Simulation summary

Formula; Space group; Method; Remark; Result; measured
LaBiNi2O6; #7; r²SCAN+U; -; "largest atomic magnetic moment 1.65 μB; saturation magnetic polarisation J_s 0.00 T; FM stabilisation energy against the most favourable competing order -63 meV per magnetic atom"; -
Gd2Ga9; #189; r²SCAN; -; "largest atomic magnetic moment 7.13 μB; saturation magnetic polarisation J_s 0.00 T; abs(P(E_F)) 0.0 %; FM stabilisation energy against the most favourable competing order -24.5 meV per magnetic atom"; -
MnHfF6; #148; r²SCAN; -; "largest atomic magnetic moment 4.26 μB; saturation magnetic polarisation J_s 0.00 T; FM stabilisation energy against the most favourable competing order -1 meV per magnetic atom"; -
MgCrN2; #122; r²SCAN+rVV10; -; "largest atomic magnetic moment 1.67 μB; saturation magnetic polarisation J_s 0.50 T; abs(P(E_F)) 96 %; FM stabilisation energy against the most favourable competing order 41.3 meV per magnetic atom"; -
LaAcNiO4; #36; r²SCAN; -; "largest atomic magnetic moment 1.52 μB; saturation magnetic polarisation J_s 0.00 T; FM stabilisation energy against the most favourable competing order -184.4 meV per magnetic atom"; -
BaMn(BO3)2; R-3; r²SCAN; -; "largest atomic magnetic moment 2.53 μB; saturation magnetic polarisation J_s 0.00 T; FM stabilisation energy against the most favourable competing order -1 meV per magnetic atom"; -
GaRuO4; #109; r²SCAN; -; "largest atomic magnetic moment 1.40 μB; saturation magnetic polarisation J_s 0.00 T"; -
MnPdF6; #163; r²SCAN+U; -; "largest atomic magnetic moment 4.02 μB; saturation magnetic polarisation J_s 0.00 T; FM stabilisation energy against the most favourable competing order -23 meV per magnetic atom"; -
Fe4RuRh3; #123; r²SCAN; -; "largest atomic magnetic moment 3.47 μB; abs(P(E_F)) 53 %; FM stabilisation energy against the most favourable competing order 23 meV per magnetic atom"; -
Fe5O6F2; #5; r²SCAN+U; -; "largest atomic magnetic moment 3.82 μB; saturation magnetic polarisation J_s 0.31 T; FM stabilisation energy against the most favourable competing order -224 meV per magnetic atom"; -
Ni2ScSbO6; #146; r²SCAN; -; "largest atomic magnetic moment 1.61 μB; saturation magnetic polarisation J_s 0.00 T; FM stabilisation energy against the most favourable competing order -26 meV per magnetic atom"; ordered moment 1.87 μB (trigonal corundum-related Ni3TeO6 type, for Ni, 1.7 K, neutron powder diffraction)
SrRhO3; Pnma; r²SCAN; -; "largest atomic magnetic moment 0.50 μB; saturation magnetic polarisation J_s 0.19 T; abs(P(E_F)) 100 %; FM stabilisation energy against the most favourable competing order 17 meV per magnetic atom"; -
RbAg2FeV2O8; #147; r²SCAN; -; "largest atomic magnetic moment 3.92 μB; saturation magnetic polarisation J_s 0.00 T; FM stabilisation energy against the most favourable competing order -5 meV per magnetic atom"; ordered moment 3.3 μB (for Fe, 1.5 K, neutron powder diffraction)
BaMn2AsO6; #8; r²SCAN; -; "largest atomic magnetic moment 3.12 μB; saturation magnetic polarisation J_s 0.00 T; FM stabilisation energy against the most favourable competing order -8 meV per magnetic atom"; -
K3YIr2O9; #164; HSE; -; "largest atomic magnetic moment 1.06 μB; saturation magnetic polarisation J_s 0.00 T; FM stabilisation energy against the most favourable competing order -153 meV per magnetic atom"; -
Cr2MnB3; Cmcm; r²SCAN; the magnetic order is undecided; "largest atomic magnetic moment 2.26 μB; saturation magnetic polarisation J_s 0.10 T; abs(P(E_F)) 10 %; FM stabilisation energy against the most favourable competing order -30 meV per magnetic atom"; -
BiCuF6; #1; r²SCAN; -; "largest atomic magnetic moment 1.20 μB; saturation magnetic polarisation J_s 0.00 T; FM stabilisation energy against the most favourable competing order -8 meV per magnetic atom"; -
U2Ru3Pt3; #47; r²SCAN; -; "largest atomic magnetic moment 0.91 μB; saturation magnetic polarisation J_s 0.01 T; abs(P(E_F)) 30 %"; -
Ga3MoO6; #148; r²SCAN; -; "largest atomic magnetic moment 1.28 μB; saturation magnetic polarisation J_s 0.00 T; FM stabilisation energy against the most favourable competing order -222 meV per magnetic atom"; -
BiNpTe; I4/mmm; r²SCAN+rVV10; -; "largest atomic magnetic moment 3.89 μB; saturation magnetic polarisation J_s 0.00 T; abs(P(E_F)) 0.0 %; FM stabilisation energy against the most favourable competing order -6.5 meV per magnetic atom"; -
Be5Co3O8; #5; r²SCAN+U; -; "largest atomic magnetic moment 2.41 μB; saturation magnetic polarisation J_s 0.00 T; FM stabilisation energy against the most favourable competing order -83 meV per magnetic atom"; -
KEu2F7; #65; r²SCAN; -; largest atomic magnetic moment 5.85 μB; -
Y3Fe2C3; #139; r²SCAN; -; "largest atomic magnetic moment 2.13 μB; saturation magnetic polarisation J_s 0.00 T; abs(P(E_F)) 0.0 %; FM stabilisation energy against the most favourable competing order -94 meV per magnetic atom"; -
LiPdF4; I41md; r²SCAN; -; "largest atomic magnetic moment 0.56 μB; saturation magnetic polarisation J_s 0.00 T; FM stabilisation energy against the most favourable competing order -8 meV per magnetic atom"; -
Ba4Fe3NbO12; #166; r²SCAN+U; -; "largest atomic magnetic moment 3.92 μB; saturation magnetic polarisation J_s 0.00 T; FM stabilisation energy against the most favourable competing order -41 meV per magnetic atom"; -
SrFe2Ni3; #191; r²SCAN; -; "largest atomic magnetic moment 3.02 μB; saturation magnetic polarisation J_s 0.97 T; abs(P(E_F)) 29 %; FM stabilisation energy against the most favourable competing order 69 meV per magnetic atom"; -
RbYbPt3; #164; r²SCAN; -; "largest atomic magnetic moment 0.47 μB; saturation magnetic polarisation J_s 0.05 T; abs(P(E_F)) 83 %; FM stabilisation energy against the most favourable competing order 2 meV per magnetic atom"; -
Li4MnOBr4; #156; r²SCAN; -; "largest atomic magnetic moment 4.16 μB; saturation magnetic polarisation J_s 0.00 T; FM stabilisation energy against the most favourable competing order -73 meV per magnetic atom"; -
Eu2(CN2)Cl2; C2/m; GGA-PBE; -; "largest atomic magnetic moment 6.74 μB; saturation magnetic polarisation J_s 1.11 T; FM stabilisation energy against the most favourable competing order 1 meV per magnetic atom"; -
Co2Ge3Se8; #82; r²SCAN; -; "largest atomic magnetic moment 2.24 μB; saturation magnetic polarisation J_s 0.00 T; FM stabilisation energy against the most favourable competing order -119 meV per magnetic atom"; -
NaCuO2; #166; r²SCAN; -; "largest atomic magnetic moment 1.00 μB; saturation magnetic polarisation J_s 0.00 T; FM stabilisation energy against the most favourable competing order -2.1 meV per magnetic atom"; -
Ag5Lu2O6; P-31m; r²SCAN; -; "largest atomic magnetic moment 0.11 μB; saturation magnetic polarisation J_s 0.05 T; abs(P(E_F)) 24 %; FM stabilisation energy against the most favourable competing order 3 meV per magnetic atom"; -